Computed values

SevenNet-l3i5 (machine-learned potential) predicts that CaZrMn2Co2 in Imm2 (-1% biaxial strain in the (001) plane) has a volume of 14.7 Å³/atom.

PBE gives Ag in I4/mmm a volume of 18.0 Å³/atom. Experimentally, Ag (Fm-3m) has a volume of 16.87 Å³/atom (diffraction).

PET-OMAD-S+D3(BJ) (machine-learned potential) gives SnSiO4 in P21/c (at 2.5 GPa) a volume of 9.6 Å³/atom.

PET-OMat-S (machine-learned potential) gives MoSiC2 in P63mc (uniaxially strained by -1% along [0001]) a volume of 11.6 Å³/atom.

PET-OMat-S (machine-learned potential) gives W2P in I41/amd a volume of 15.9 Å³/atom.

MACE-MPA-0 (machine-learned potential) predicts that VMnO4 in Cmcm (uniaxially strained by -3% along [100]) (remark: doubtful: it relaxed to a cell whose proportions differ from the given one's by over 8%) has a volume of 12.8 Å³/atom.

r2SCAN predicts that SnSi4Ge5 in Imm2 has a volume of 22.6 Å³/atom.

PET-MAD-S 1.6 (machine-learned potential) gives Al2PAs in P-4m2 a volume of 21.7 Å³/atom.

PBEsol predicts that KHfPBr2 in P-6m2 has a volume of 30.3 Å³/atom.

PET-OMat-S (machine-learned potential) gives TlZn3PAs2 in P-6m2 (+0.5% (0001) biaxial strain) a volume of 22.5 Å³/atom.

MACE-MPA-0 (machine-learned potential) predicts that NbAs in I41md has a volume of 17.5 Å³/atom. Experiment gives it a volume of 17.39 Å³/atom (diffraction).

PBEsol gives Nb2TaCN2 in C2 a volume of 10.8 Å³/atom.

LDA gives NbAlSr2O6 in P4/mmm a volume of 11.7 Å³/atom.

PBE predicts that MoTiN2 in P-6 (uniaxially strained by -1% along [11-20]) has a volume of 10.5 Å³/atom.

PET-OMat-S (machine-learned potential) predicts that CuS in Fm-3m has a volume of 14.4 Å³/atom. Measurements on CuS (P63/mmc) find a volume of 17.01 Å³/atom (diffraction).

PET-OMat-S (machine-learned potential) gives Hg2CdZnS2Te2 in P3m1 a volume of 29.8 Å³/atom.

LDA gives Cd2Br3I in P-6m2 a volume of 34.1 Å³/atom.

PET-OMat-S (machine-learned potential) predicts that Mo3WTa2C6 in Cm has a volume of 10.8 Å³/atom.

PBE predicts that CoFe2Lu2Si5 in Ibam has a volume of 14.4 Å³/atom.

rigid-ion Morse (force field) gives FeCrO3 in R3c a volume of 9.7 Å³/atom.

MACE-MPA-0 (machine-learned potential) predicts that RuTi2 in Fm-3m has a volume of 17.9 Å³/atom.

PBE gives Ga4In2P3As3 in P3m1 a volume of 24.2 Å³/atom.

PET-OMAD-S (machine-learned potential) predicts that Zn2SSe in P3m1 has a volume of 20.8 Å³/atom.

PET-OMAD-S (machine-learned potential) predicts that GaB2N3 in Imm2 (-0.8% (001) biaxial strain) has a volume of 7.3 Å³/atom.

PET-OMat-S (machine-learned potential) predicts that Hf4CP4 in I4/mmm (-2.4% (001) biaxial strain) has a volume of 23.2 Å³/atom.

PBE predicts that RuAs4 in P21/c (+1% (100) biaxial strain) has a volume of 19.5 Å³/atom.

PBE gives AgLaO2 in R-3m a volume of 20.0 Å³/atom.

EAM (force field) predicts that Pd3Co5Fe8 in Cmm2 (-1.5% (001) biaxial strain) (remark: doubtful: it relaxed to a cell whose proportions differ from the given one's by over 8%) has a volume of 11.8 Å³/atom.

PBE predicts that Sn6Cr2Ti in C222 (remark: doubtful) has a volume of 21.2 Å³/atom.

PET-OMAD-S (machine-learned potential) gives t-ZrO2 (uniaxially strained by +0.8% along [100]) a volume of 11.1 Å³/atom. In experiments on unstrained ZrO2 (P42/nmc), the volume is 11.13 Å³/atom (diffraction).

PBE predicts that Fe8Co5Ni3 in P2/m (-1.6% biaxial strain in the (001) plane) has a volume of 11.3 Å³/atom.

PW91 predicts that TiO2 in P3221 (+1.6% (0001) biaxial strain) has a volume of 20.2 Å³/atom. In experiments on unstrained TiO2 (P42/mnm), the volume is 10.40 Å³/atom (diffraction).